DFT results

Mg4TiSiO8 (P3m1) by MS2 => theoretical minimum direct band gap 4.934 eV
ordered Sc0.5Al0.5N (C2) by DFT-PBE => theoretical minimum direct band gap 1.938 eV
ScYN2 (P4/mmm) by PW91 (remark: doubtful: the gap is so narrow that the bands may be crossed or inverted) => theoretical minimum direct band gap 0.036 eV
Hf2GeO6 (Immm) by GW (G0W0@PBEsol) => theoretical minimum direct band gap 2.187 eV
tetragonal lead titanate (P4mm), ε_biax = +0.5% in the (001) plane by DFT-PBEsol => theoretical minimum direct band gap 2.842 eV
ZrTi3O8 (P3m1) by HSEsol => theoretical minimum direct band gap 4.888 eV
LiInO2 (I41/amd) by HSE06@PBE => theoretical minimum direct band gap 3.705 eV
ordered In0.5Ga0.5S (R3m), keeping the InGaSe2 lattice by HSE06@PBE => theoretical minimum direct band gap 1.036 eV
Pb3GeO4 (Cm), keeping the Sn3GeO4 lattice by rev-vdW-DF2 => theoretical minimum direct band gap 1.644 eV
chalcopyrite CuBS2, (001) biaxial strain, ε_∥ = +2.4%, ε_⊥ = 0 by DFT (LDA) => theoretical minimum direct band gap 1.594 eV; vs measured: unstrained CuBS2 (I-42d): band gap = 3.61 eV (powder, UV-Vis diffuse reflectance)
Cs2SnBr3I3 (R3m), ε_biax = -1% in the (11-20) plane by HSE06@PBE => theoretical minimum direct band gap 1.374 eV; vs measured: unstrained Cs2SnBr3I3 (cubic, Fm-3m): band gap = 1.43 eV
GaBNP (P-6m2), ε_biax = +1% in the (0001) plane by DFT (LDA) => theoretical minimum direct band gap 0.764 eV
β-silicon nitride by HSE06@PBE => theoretical minimum direct band gap 6.037 eV; vs measured: Si3N4 (c (cubic), Fd-3m): band gap = 4.8 eV
ordered GeS0.5Se0.5 (Amm2) by HSE06@PBE => theoretical minimum direct band gap 1.218 eV; vs measured: GeS0.5Se0.5 (alloy, Pnma): smallest direct gap = 1.38 eV (polarised absorption and photoreflectance)
ordered Hf0.5Zr0.25Ti0.25O2 (C2/m) by DFT-PBEsol => theoretical minimum direct band gap 1.942 eV
ordered Sc0.8Al0.1In0.1N (P2/m), (001) biaxial strain, ε_∥ = +4.5%, ε_⊥ = 0 by hybrid DFT (HSE06) (remark: doubtful: the step to a band edge, which was taken from another method's bands, may not hold here) => theoretical minimum direct band gap 1.380 eV
Li2BaTa2O7 (I4/mmm) by r2SCAN+rVV10 => theoretical minimum direct band gap 3.015 eV
SrAl2TiO6 (R32) by DFT (r2SCAN) => theoretical minimum direct band gap 2.201 eV
Ga4GeS8 (C2/m), on the lattice of Ga4GeSe8 by DFT (r2SCAN) => theoretical minimum direct band gap 0.427 eV
InGa5As3P3 (P3m1) by r2SCANh => theoretical minimum direct band gap 1.192 eV
Sb2Se2Te (R-3m), -1.5% uniaxial strain along [1-100] by PBE+D3(BJ) (remark: doubtful: the gap is so narrow that the bands may be crossed or inverted) => theoretical minimum direct band gap 0.130 eV
ordered Ge0.75Si0.25 (Cm), ε_biax = -1.5% in the (001) plane by mBJ => theoretical minimum direct band gap 0.997 eV
ordered AlP0.5As0.5 (P3m1) by hybrid DFT (HSE06) => theoretical minimum direct band gap 2.559 eV
InAlBN3 (P3m1) by HSEsol => theoretical minimum direct band gap 2.221 eV
Ta2NbVO10 (Pm) by DFT (r2SCAN) => theoretical minimum direct band gap 1.932 eV
InB7N8 (Amm2), under an applied pressure of 1 GPa by PBE0@PBE => theoretical minimum direct band gap 3.129 eV
ordered Mo0.25W0.75S2 (R3m) by hybrid DFT (HSE06) => theoretical minimum direct band gap 2.178 eV; vs measured: Mo0.25W0.75S2 (alloy, P63/mmc): optical gap = 1.9 eV (1 layer, reflectance contrast at room temperature)
ordered Pb3Hg0.5Zn0.5Se4 (P2/m), ε_biax = +2.4% in the (001) plane by HSE06@PBE => theoretical minimum direct band gap 1.436 eV
InGa3Al2As6 (C2) by DFT (LDA) => theoretical minimum direct band gap 0.305 eV
ordered Cd0.25Zn0.75S0.75Te0.125Se0.125 (Pm), ε_biax = +3% in the (100) plane by HSE06@PBE => theoretical minimum direct band gap 1.372 eV
ordered Sn0.2Si0.8C (P3m1), under an applied pressure of 1.5 GPa by HSE06@PBE => theoretical minimum direct band gap 3.209 eV
SnZrGe2Si2N8 (Pm), ε_biax = +1.5% in the (010) plane by r2SCANh => theoretical minimum direct band gap 2.762 eV